DFT results

Formula; Space group; Case; Functional; Calculated band gap [eV]; measured
Pb2HfTiO6; R3m; (11-20)-plane biaxial strain: +1%; DFT-PBEsol; 2.47; -
cubic SrSnO3; Pm-3m; -; GW (G0W0 from LDA); 3.20; SrSnO3 (Pnma): band gap = 3.9 eV (powder, 295 K, UV-Vis-NIR reflectance)
bcc In; -; -; PW91; 0.00; In (I4/mmm): band gap = 0 eV (a metal, no gap)
AlBiO4; P3121; -; HSE06@PBE; 2.81; -
BaPd2Sb2; P4/mmm; (001)-plane biaxial strain: +2%; DFT-PBEsol; 0.00; -
In2GaAlO6; Cm; uniaxial strain ε = +1.6% along [010]; HSE06@PBE; 3.12; -
alpha-Li3Sb; -; -; HSE06@PBE; 0.98; band gap = 1.0 eV (hexagonal, n-type)
InAg3O2; Pmma; -; LAK; 0.00; -
HfZr; P-6m2; (0001)-plane biaxial strain: -1.5%; DFT (r2SCAN); 0.00; -
Ga5AlN3Sb3; Pm; -; SCAN; 0.00; -
Ga2AlN3; P63mc; -; PBE+D3(BJ); 2.42; Ga2AlN3 (alloy, P63mc): band gap = 4.09 eV (film, photoluminescence peak)
GeBiSbTe4; C2/m; (010) in-plane biaxial strain of +1%, no out-of-plane cell relaxation; DFT (r2SCAN); 0.00; unstrained GeBiSbTe4 (trigonal, R-3m): band gap = 0.2 eV
SnSi2C3; Cm; (001)-plane biaxial strain: -1.5%; DFT-PBE; 0.80; -
GaAlS3; R32; -; HSE06@PBE; 2.15; -
SrHfN2; P4/nmm; at a pressure of 20 GPa; HSE06@PBE; 2.55; -
GaAlPAs; R3m; (11-20)-plane biaxial strain: +1%; HSE06@PBE; 1.85; -
LaTaO4; I-4m2; -; HSE06@PBE; 4.18; -
HfSi5N8; R-3m; -; GFN1-xTB (tight binding); 1.51; -
MgZnSe2; Pmc21; -; DFT (r2SCAN); 2.50; -
ZnMgSeTe; P3m1; -; PBE0@PBE; 2.01; -
PbF4; I4/mmm; -; PBE0; 4.55; -
ZrS2; P21/c; -; GFN1-xTB (tight binding); 0.76; ZrS2 (1T, P-3m1): band gap = 1.68 eV
InGaAlP3; Imm2; -; GW (G0W0 from PBE); 2.11; -
MgCdZn2S4; Pm; -; rSCAN; 2.41; -
Al6PAs3Sb2; P3m1; at a pressure of 4 GPa; HSE06@PBE; 1.17; -
RuCoVSi6; P3m1; -; optB86b-vdW; 0.00; -
MgZnO2; I41/amd; uniaxial strain ε = -0.5% along [100]; HSE06@PBE; 3.77; Mg0.5Zn0.5O (alloy): band gap = 4.5 eV (film, metastable solid solution)
TiNbSi4; F222; (010)-plane biaxial strain: -2.4%; DFT-PBE; 0.00; -
Zr4Al3C6; P63/mmc; at a pressure of 2.5 GPa; vdW-DF-C09; 0.00; -
Sc2O3; R-3c; uniaxial strain ε = +2% along [0001]; DFT-PBEsol; 4.17; unstrained Sc2O3 (cubic, Ia-3): band gap = 6.0 eV
NiAs-type MoN; P63/mmc; uniaxial strain ε = +3% along [1-100]; DFT-PBE; 0.00; unstrained MoN (P63mc): band gap = 0 eV (a metal, no gap)
orthorhombic MgSiN2; Pna21; on the lattice of MnSiN2; DFT-PBEsol; 4.30; unstrained MgSiN2 (wurtzite-type superstructure, orthorhombic, Pna21): band gap = 5.6 eV (powder, X-ray absorption and emission spectroscopy)